MACE-MPA-0 (machine-learned potential) run on Li3TaO4 (space group C2/m), +2% biaxial strain in the (001) plane finished: cell volume per atom = 10.0 A^3/atom [experimental value: unstrained Li3TaO4 (C2/c): volume 9.43 Å³/atom (293 K, diffraction)]
SOGGA11 run on Ti2AlC (space group R-3m) finished: cell volume per atom = 14.6 A^3/atom